compound, symmetry, case, lab value, method, remark, computed energy gap [eV]
SrMgAg5, I-4m2, -, -, HSE12s, -, 0.00
wurtz-stannite Cu₂CdSiS₄, -, uniaxial [010] strain of -0.75%, "unstrained Cu2CdSiS4 (orthorhombic, Pmn21): band gap = 2.45 eV", evGW@r2SCAN, doubtful: the differences between the cells may be largely numerical noise or rounding, 2.08
ordered Mg₀.₂₅Zn₀.₇₅Se, "P4̄3m, no. 215", in the MgZn₃S₄ lattice, -, HSE06, -, 3.27
ordered Cd₀.₆Zn₀.₄Te, "I4̄m2, no. 119", -, "Cd0.6Zn0.4Te (alloy, F-43m): band gap = 1.84 eV (film, 4.5 K, exciton photoluminescence plus binding energy)", PBEsol, -, 0.78
bismuthinite (bismuth(III) sulfide), -, -, band gap = 1.33 eV, evGW0@r2SCAN, -, 1.92
Sc₂Cd₂C, "R3̄m, no. 166", -, -, r2SCAN+D3(BJ)+SOC, -, 0.00
CrAu5, Cmmm, on the lattice of WAu5, -, r2SCAN+rVV10, -, 0.00
CsCl-type CsI, Pm-3m, -, band gap = 6.4 eV (host lattice of activated phosphor), SCAN, -, 4.48
Cu₆SnMoSe₄S₄, "Imm2, no. 44", -, -, r2SCAN50, -, 3.92
TlHBr₂, "I4/mcm, no. 140", -, -, MN12-L, -, 2.74
ZrNi₂Sn, "P6₃/mmc, no. 194", -, "ZrNi2Sn (Heusler, Fm-3m): band gap = 0 eV (a metal, no gap)", HSE06, -, 0.00
Ta₂NbOs₃Rh₆, "C2/m, no. 12", -, -, HSE06, -, 0.00
chalcopyrite zinc tin antimonide, -, "-3% strain along the [110] axis, no transverse cell relaxation", "unstrained ZnSnSb2 (chalcopyrite, I-42d): band gap = 0.4 eV (298 K)", HSE06, -, 0.48
Te2As2S, R-3m, at 2 GPa, -, evGW0@r2SCAN, -, 0.68
Sc₃GaAl₂N₆, "P3̄m1, no. 164", -, -, DD-RSH-CAM, -, 2.51
LiLuAg₂P₂, "P3̄m1, no. 164", -, -, LDA, doubtful: the gap is so narrow that the bands may be crossed or inverted, 0.05
cubic boron arsenide, "F4̄3m, no. 216", -, band gap = 1.82 eV (zincblende), r2SCAN0, -, 2.62
Co₂RhNi₃Cd₆, "Immm, no. 71", in the Co₂RhNi₃Zn₆ lattice, -, HSE06, -, 0.00
Ca₃S₂Se, "P3̄m1, no. 164", -, -, B3LYP, -, 3.60
Ac₂NTeI, "C2/m, no. 12", -, -, M08-SO, -, 2.90
TaCu₂Al, "Fm3̄m, no. 225", -, -, LDA, -, 0.00
PrAuSi, "P6₃mc, no. 186", -, -, PBEsol+U, -, 0.00
MoAgZn₂, "P4/mmm, no. 123", -, -, PBEsol+DMFT, -, 0.00
Na₂H₂S, "C2/c, no. 15", -, -, evGW0@r2SCAN, -, 6.19